According to PBE, a nanosheet of MoS2 (in-plane uniaxial ε = +1.6%, ⊥ shortest lattice translation) has an energy relative to the unstrained structure of 2.597 meV atom⁻¹ and a σ2D (uniaxial, tensile positive) of 1.889 N/m.
According to PBE, cubic perovskite CsCuCl3 (remark: doubtful) has an incompressibility of 33 GPa. When CsCuCl3 (distorted hexagonal perovskite, P6522) is measured, the bulk modulus is 17 GPa (300 K, synchrotron powder XRD in diamond anvil cell).
At the PBEsol level, LaBrCl2 [Pm] shows a volume per atom of 27.1 Å³ per atom.
At the r²SCAN+SOC level, Th2Ag [I4/mcm] (remark: doubtful) shows a N(E) within ~0.2 eV of EF of 1.173 states/eV per atom.
At the r2SCAN level, CaF2 [P42/mnm] (remark: doubtful: it includes the strain energy of another functional's geometry) shows an E_f of -4.16 eV per atom. In experiments on CaF2 (Fm-3m), the formation enthalpy is -1215 kJ/mol (298.15 K).
According to PET-OMat-S (machine-learned potential), BiVSe4 [P21/m] (P21 before optimization) has an incompressibility of 5 GPa.
At the PBE0@PBE level, LaLuAl2O6 [P-3m1] (at 3 GPa) shows a computed minimum direct band gap of 6.350 eV.
At the r2SCAN level, ordered Hf0.5Zr0.5O2 [Pmn21] (P = 20 GPa) shows a directionally averaged hole effective mass (harmonic mean) of 2.282 m_0.
According to r2SCAN, NbRhCoAg [Pmmm] ((001) biaxial strain, ε = +3%) has a N(E) within ~0.2 eV of EF of 0.286 states/eV per atom, a mean Fermi velocity ⟨vF⟩ of 3.784 10⁵ m/s and a mean in-plane stress (negative in compression) of 8.495 GPa.
According to PBEsol, Fe3Se4 [C2/m] (+1.6% biaxial strain in the (010) plane) has a volume per atom of 15.7 Å³ per atom. In the lab, unstrained Fe3Se4 (C2/m) shows a volume of 17.70 Å³/atom (diffraction).
At the MACE-MPA-0+D3(BJ) (machine-learned potential) level, LaAgTi2O6 [P4/mmm] (+2.4% biaxial strain in the (001) plane) shows an energy relative to the unstrained structure of 13.07 meV atom⁻¹ and a mean in-plane stress (negative in compression) of 7.138 GPa.
According to r2SCAN, CoPtCu [I4mm] has an E_f of -0.04 eV per atom.
According to PBEsol, VNiSi [F-43m] has an elastic constant C12 of 141.4 GPa, an elastic constant C44 of 92.72 GPa and a maximum site-projected spin moment of 0.741 μ_B.
According to PET-MAD-S 1.6+D3(BJ) (machine-learned potential), TiO2 [P3121] (+1% strain along [11-20], no Poisson relaxation) has an energy relative to the unstrained structure of 0.522 meV atom⁻¹ and an applied uniaxial stress (σ > 0 for tension) of 0.897 GPa.
At the PBE level, NiFe [P4/nmm] ((110) biaxial strain, ε = +1%) shows a net spin moment of 1.59 Bohr magnetons per atom. As measured, unstrained NiFe (alloy, Fm-3m) has a saturation moment per atom of 1.64 μB (magnetic induction).
According to GW (G0W0@PBEsol), ordered Al0.75In0.25P [P-43m] ((001)-plane biaxial strain: +1%, cell clamped out of plane) has a computed bandgap energy of 2.22 eV.